Calculated properties

Crystal & Symmetry & Case & Method & Remark & E$_{vac}$ − E$_F$ [eV] & observed \\
\hline
WC-type NbN & P$\bar{6}$m2, no. 187 & (11$\bar{2}$0) facet, 13.2 Å film & DFT (LDA) & - & 4.33 & NbN (phase not stated): work function = 3.92 eV \\
CrSn$_2$ & P6$_2$22, no. 180 & (0001) facet, 7.4 Å film & DFT-PBEsol & - & 4.20 & - \\
InAg$_3$ & I4/mmm, no. 139 & (100) facet, 4.2 Å film & optB88-vdW & - & 4.18 & - \\
Fe$_4$Co & C2/c, no. 15 & (001) facet, 6.6 Å film & DFT-PBEsol & doubtful & 4.62 & - \\
VSe$_2$ & P$\bar{3}$m1, no. 164 & sheet, 2 layers & vdW-DF-cx & doubtful & 5.18 & VSe2 (P-3m1): work function = 5 eV (film, 1 layer, 300 K, synchrotron photoemission) \\
CsZr$_2$As$_2$ & I4/mmm, no. 139 & (100) facet, 4.5 Å film & DFT-PBE & - & 2.41 & - \\
Li$_2$CuO$_2$ & Immm, no. 71 & (010) facet, 7.2 Å film & DFT (LDA) & - & 3.56 & - \\
Zr2CN & P4/mmm & (110) surface, 13.8 Å film & r2SCAN+SOC & - & 2.87 & - \\
Ti$_2$VCN$_2$ & P$\bar{3}$m1, no. 164 & (10$\bar{1}$0) facet, 10.4 Å film & DFT-PBE & doubtful & 3.77 & - \\
MnP-type PdSi & - & (001) facet, 15.2 Å film & DFT-PBE & - & 4.54 & - \\
PdTe2 & Pa-3 & (001) surface, 13.4 Å film & DFT-PBE & - & 4.54 & - \\
VSn$_2$PtS$_8$ & P2, no. 3 & sheet, 1 layer & vdW-DF2 & doubtful: the cell's symmetry or starting geometry may have kept it from a lower structure & 6.32 & - \\
ZrPtS$_2$Te$_2$ & Pm, no. 6 & sheet, 2 layers & DFT (LDA) & doubtful & 4.65 & - \\
SrAu$_2$ & P6/mmm, no. 191 & (11$\bar{2}$0) facet, 4.8 Å film & WC & - & 4.33 & - \\
RuGe & Pm$\bar{3}$m, no. 221 & (110) facet, 12.9 Å film & hybrid DFT (HSE06) & - & 5.10 & - \\
Au & - & (110) film, about 13 Å thick, with Pd for the outermost Au & DFT-PBE & - & 4.61 & - \\